Simulation summary

Q: What does HSE06+D3 give for TlAgSe [Pnma]?
A: The volume per atom is 23.2 Å^3/atom.
Experimentally, TlAgSe (Pnma) has a volume of 25.11 Å³/atom (diffraction).

Q: What does r2SCAN+rVV10 give for Y₂Ti₂Si₂H [I4/mmm]?
A: The volume per atom is 17.5 Å^3/atom.

Q: What does r²SCAN give for MnFe₂B₄ [Immm]?
A: The volume per atom is 7.9 Å^3/atom.

Task: estimate the r²SCAN result for MgMoO₄ [P4̄2₁m].
Answer: volume per atom 10.9 Å^3/atom
As measured, MgMoO4 (C2/m) has a volume of 13.23 Å³/atom (293 K, diffraction).

Task: estimate the r2SCAN+rVV10 result for Li6Ca5In4Br20 [P-3].
Answer: volume per atom 30.5 Å^3/atom

Task: estimate the r²SCAN result for Pt₃Al₅Si [Imm2].
Answer: volume per atom 16.8 Å^3/atom

Q: What does r²SCAN give for CaFeAgAs₂ [P2₁/c]?
A: The volume per atom is 21.1 Å^3/atom.

Task: estimate the r²SCAN result for KCu₂Si [R3̄m].
Answer: volume per atom 21.6 Å^3/atom

Q: What does r²SCAN give for Ag₂HgI₄ [P2₁/m]?
A: The volume per atom is 38.0 Å^3/atom.
Experiment gives Ag2HgI4 (I-4) a volume of 36.01 Å³/atom (diffraction).

Q: What does HSE06 give for Li5Cd2O4 [P2/c]?
A: The volume per atom is 11.2 Å^3/atom.

Q: What does rev-vdW-DF2 give for InGa3SeS3 [P3m1]?
A: The volume per atom is 23.9 Å^3/atom.

Q: What does r²SCAN give for ordered Na₀.₅Li₂.₅As [R3̄m]?
A: The volume per atom is 15.3 Å^3/atom.

Q: What does r2SCAN+rVV10 give for double perovskite Ba₂InTaO₆?
A: The volume per atom is 14.2 Å^3/atom.

Q: What does r²SCAN give for Nb₄VTe₄ [I4/m]?
A: The volume per atom is 23.2 Å^3/atom.

Q: What does GGA-PBEsol give for ordered CaMg₀.₅Cd₁.₅ [P6₃/mmc]?
A: The volume per atom is 24.7 Å^3/atom.

Task: estimate the r²SCAN result for WFeP2 [P63/mmc] (no spin).
Answer: volume per atom 13.1 Å^3/atom

Task: estimate the GGA-PBEsol result for NaLi₂PtH₃ [P4/mmm].
Answer: volume per atom 10.8 Å^3/atom

Task: estimate the GGA-PBE result for LaIrSi [I4₁md].
Answer: volume per atom 21.9 Å^3/atom
When LaIrSi (P213) is measured, the volume is 21.47 Å³/atom (diffraction).

Q: What does r2SCAN+rVV10 give for ScZrI₄ [Cm]?
A: The volume per atom is 33.0 Å^3/atom.

Task: estimate the r²SCAN result for Li₂MgGa [F4̄3m].
Answer: volume per atom 17.1 Å^3/atom

Q: What does r2SCAN+rVV10 give for K₂TiWO₆ [Fm3̄m]?
A: The volume per atom is 11.8 Å^3/atom.

Task: estimate the r2SCAN+rVV10 result for LuTaC₂ [R3̄m].
Answer: volume per atom 12.3 Å^3/atom

Task: estimate the GGA-PBE result for Rh₆Bi₂As₃ [P6̄m2].
Answer: volume per atom 17.2 Å^3/atom

Task: estimate the r²SCAN result for La₃LuSb₂ [P4̄m2].
Answer: volume per atom 32.2 Å^3/atom

Q: What does r²SCAN give for ordered CuSe₀.₅S₀.₅ [P3m1]?
A: The volume per atom is 18.6 Å^3/atom.

Q: What does r2SCAN+rVV10 give for Cs2PdSe2 [Cmc21]?
A: The volume per atom is 32.8 Å^3/atom.

Q: What does r2SCAN+rVV10 give for Zn3PoBr4 [P1]?
A: The volume per atom is 29.8 Å^3/atom.

Q: What does r²SCAN give for BaMnZnP2 [I-4m2]?
A: The volume per atom is 21.3 Å^3/atom.

Task: estimate the r²SCAN result for Pb3ZrO6 [R3].
Answer: volume per atom 14.8 Å^3/atom

Q: What does r²SCAN give for RbZn₂As₂H [I4mm]?
A: The volume per atom is 21.3 Å^3/atom.

Q: What does r²SCAN give for Mn₃CuAg [P4/nmm]?
A: The volume per atom is 14.7 Å^3/atom.

Q: What does r²SCAN give for YbGa₂ [Fd3̄m]?
A: The volume per atom is 19.4 Å^3/atom.
Measurements on YbGa2 (P63/mmc) find a volume of 20.60 Å³/atom (293 K, diffraction).